Computed values

At the DFT-LDA level, cubic MgBa2SeO6 [Fm-3m, cubic] (remark: without LO-TO splitting) shows a highest optical phonon frequency at Γ of 678 1/cm. At the rMS-RPBEl level, rhombohedral KBrF6 [R-3m, rhombohedral] shows a cell volume per atom of 19 Å³/atom. At the HSE06 hybrid DFT level, In3AlN2SbP [Cm] shows a density of states within about 0.4 eV of the Fermi energy of 0.058 states/eV per atom. At the GGA-PBEsol level, rhombohedral Al3InZn2O8 [R-3m, rhombohedral] shows a C13 of 104.8 GPa, a C33 of 371.8 GPa, a C44 of 78.18 GPa, a ν_VRH of 0.285, a longitudinal sound velocity v_l (polycrystalline) of 7.573 km s⁻¹ and an isotropic aggregate V_S of 4.152 km s⁻¹. At the GFN1-xTB (tight binding) level, InGa3P2As2 [P3m1] (remark: without LO-TO splitting) shows a highest optical phonon frequency at Γ of 352 1/cm. According to N12, RbNaZnO2 [I4mm] has a m_e* of 0.53 m0. At the GGA-PBEsol level, Cs3RbPd2Te4 [C2] (remark: doubtful) shows an ε(0) of 11. According to r2SCAN+SOC, tetragonal Ti2HfScSb2 [I4mm, tetragonal] has a density of states within about 0.4 eV of the Fermi energy of 0.775 states/eV per atom. According to PET-OMat-S (machine-learned potential), ScCu4In [F-43m] (remark: without LO-TO splitting) has a highest optical phonon frequency at Γ of 296 1/cm. According to optPBE-vdW, Zr2ZnGe [P4/mmm] has an E_f of -0.4 eV per atom. According to SevenNet-l3i5 (machine-learned potential), tetragonal Al2ZnPtCa [I4mm, tetragonal] has a C44 of 25.34 GPa, a ν_VRH of 0.379, a longitudinal sound velocity v_l (polycrystalline) of 4.171 km s⁻¹, an isotropic aggregate V_S of 1.840 km s⁻¹ and an elastic Debye temperature θ_D of 229.3 K. At the HSE06 hybrid DFT level, greenockite (CdS) (-0.75% uniaxial strain parallel to [1-100]) (remark: without LO-TO splitting) shows a highest optical phonon frequency at Γ of 297 1/cm. As measured, CdS (F-43m) has a highest zone-centre phonon of 246 cm⁻¹ (film, 4.1 nm, 100 K, in situ resonant Raman). At the GGA-PBEsol level, trigonal BiHgP [P3m1, trigonal] (remark: without LO-TO splitting) shows a highest optical phonon frequency at Γ of 215 1/cm. At the HSE06 hybrid DFT level, rhombohedral Al2B5N6P [R3m, rhombohedral] (under biaxial strain of +1.5% in the (0001) plane) shows a cell volume per atom of 8 Å³/atom. According to rVV10, In2Sb2S3Se3 [R3m] (+1% biaxial strain in the (0001) plane) has a cell volume per atom of 26 Å³/atom. At the MACE-MPA-0 (machine-learned potential) level, Ta2Li [P21/m] (on the lattice of Ta2Cu) shows a minimum optical phonon frequency ω_min at the Γ point (imaginary modes negative) of 50.05 1/cm. According to r2SCAN meta-GGA, orthorhombic Zn2CdCaS4 [Amm2, orthorhombic] has a minimum optical phonon frequency ω_min at the Γ point (imaginary modes negative) of 48.52 1/cm, a mean clamped-ion dielectric constant of 5.015 and an orientationally averaged refractive index in the long-wavelength limit of 2.239. According to optB88-vdW, triclinic SbP3 [P1, triclinic] has a cell volume per atom of 23 Å³/atom. At the HSE06 hybrid DFT level, tetragonal CdPb4S3Se2 [I4mm, tetragonal] (under biaxial strain of +0.75% in the (110) plane) shows an a of 4.247 Å, a lattice parameter c of 29.95 Å, a mass per unit volume of 7.348 g/cm³, an average nearest-neighbor distance of 2.804 Å, a distance from selenium to the closest atom in its first coordination shell of 2.793 Å and a largest Se–ligand distance in the first coordination shell of 3.363 Å. According to HISS, tetragonal Ti2LaSi2N [I4/mmm, tetragonal] (constrained to the LaRu2Si2N lattice) has a calculated band gap of 0.0 eV. At the DFT-LDA level, tetragonal MoCs2OBr5 [I4mm, tetragonal] (remark: doubtful: it includes the strain energy of another functional's geometry) shows an E_f of -1.6 eV per atom. At the r2SCAN meta-GGA level, tetragonal Ga3InBa [I-4m2, tetragonal] (under biaxial strain of +2% in the (001) plane) shows a calculated band gap of 0.0 eV. According to GGA-PBEsol, cubic GaInTiY [F-43m, cubic] (remark: not the ground state) has a highest spin moment of any atom of 0.791 μ_B. At the DFT-LDA level, tetragonal PtTi2 [I4/mmm, tetragonal] shows a cell volume per atom of 15 Å³/atom. According to GGA-PBEsol, orthorhombic PtPdW [Cmcm, orthorhombic] (remark: without LO-TO splitting) has a highest optical phonon frequency at Γ of 237 1/cm. According to GGA-PBEsol, tetragonal SnAg2CuTe4 [I-42m, tetragonal] has a cell volume per atom of 30 Å³/atom. At the M06 level, cubic InYF6 [Fm-3m, cubic] shows a calculated direct band gap of 7.954 eV. At the rMS-RPBEl level, TlMnF6 [R-3] shows a density of states within about 0.2 eV of the Fermi energy of 0.277 states/eV per atom, a spin polarization near E_F of 99.31 % and a highest spin moment of any atom of 3.569 μ_B. According to HSE06 hybrid DFT, trigonal Mg3HgSe3Te [P3m1, trigonal] (under biaxial strain of +1.2% in the (11-20) plane) has a minimum optical phonon frequency ω_min at the Γ point (imaginary modes negative) of 26.58 1/cm. According to r2SCAN meta-GGA, monoclinic SnTi2CaSrO8 [Cm, monoclinic] (remark: doubtful) has an orientationally averaged effective hole mass (harmonic average) of 2.697 m0. According to optB88-vdW, Mg5SSe4 [R3m] has an E_f of -1.4 eV per atom. According to r2SCAN meta-GGA, hexagonal Zr2N2Te [P6_3/mmc, hexagonal] (under an applied pressure of 5 GPa) has a density of states within about 0.2 eV of the Fermi energy of 0.078 states/eV per atom.